In experiments on Al0.5In0.5N (alloy, wurtzite, P63mc), the optical gap is 2.56 eV (film, sputtered on sapphire, degenerate n-type 10^20-10^21 cm-3, Burstein-Moss shifted). Within GW (G0W0 from PBE), InAlN2 (space group R-3m, no. 166) is found to have a computed direct gap Eg,dir of 3.200 eV. NbZrPb2O6 (space group R3m, no. 160) was studied in LAK, where its electronic DOS in a window of about ±0.2 eV centered on the Fermi energy equals 0.388 states/eV per atom. Within optB86b-vdW, V3Co (space group Pm-3n) (on the lattice of V3Rh) (remark: doubtful) is found to have an electronic DOS in a window of about ±0.2 eV centered on the Fermi energy of 0.887 states/eV per atom. In experiments on GeO2 (P42/mnm), the electronic permittivity is 4.1 (in the basal plane) and the refractive index is 2.05 (tetragonal, rutile). rutile germanium dioxide (space group P4_2/mnm, no. 136) was studied in DFT-PBEsol, where its lowest zone-centre optic mode frequency (negative when imaginary) equals 150.7 cm⁻¹, its ε∞ (isotropic average) equals 4.404 and its polarization-averaged long-wavelength refractive index equals 2.099. Within DFT-PBEsol, In2FeF4 (space group I4/mmm) is found to have a formation enthalpy of -1.63 eV/atom. SnGa2Co6Mn3 (space group P-3m1, no. 164) was studied in DFT-PBEsol, where its formation enthalpy equals -0.20 eV/atom. Al2InPAs2 (space group Imm2, no. 44) ((010) plane strained biaxially by -1.2%) was studied in HSE06@PBE, where its computed VBM–CBM gap equals 2.06 eV. Within DFT-PBE, TiZr3O8 (space group I-42m, no. 121) ((001) plane strained biaxially by -1%) is found to have an out-of-plane strain normal to (001) of 0.670 %. Within DFT (LDA), V2TiHfO8 (space group Imm2, no. 44) is found to have a volume per atom of 10.2 Å3/atom. Within DFT (LDA), MoW2TaSe8 (space group Pmm2, no. 25) is found to have an electronic DOS in a window of about ±0.4 eV centered on the Fermi energy of 0.337 states/eV per atom. hexagonal diamond silicon ((0001) plane strained biaxially by +4.5%) was studied in rSCAN, where its lowest zone-centre optic mode frequency (negative when imaginary) equals 109.8 cm⁻¹. Within PBE+D3(BJ), WTiS2Se2 (space group P3m1, no. 156) is found to have a computed VBM–CBM gap of 0.00 eV.